How well do first-principles methods describe CeSn3 (Pm-3m)?

### Volume
| source | value | notes |
|---|---|---|
| lab | 26.14 Å³/atom | diffraction |
| DFT-PBEsol | 24.88 Å³/atom | calculated |
| DFT-r2SCAN | 26.57 Å³/atom | calculated |
| HSE06+D3 | 25.1 Å³/atom | calculated |
| vdW-DF2 | 30.32 Å³/atom | calculated |
| DFT-HSE06 | 26.73 Å³/atom | calculated |
| PET-OMat-S (machine-learned potential) | 26.31 Å³/atom | calculated |
| HSEsol | 25.87 Å³/atom | calculated |
| LAK | 28.22 Å³/atom | calculated |
| AM05 | 24.9 Å³/atom | calculated |
| BLYP | 28.93 Å³/atom | calculated |
| DFT (LDA) | 24.36 Å³/atom | calculated |
| PBE0 | 26.68 Å³/atom | calculated |
| r²SCAN+D3 | 25.78 Å³/atom | calculated |
| DFT-PBE | 26.27 Å³/atom | calculated |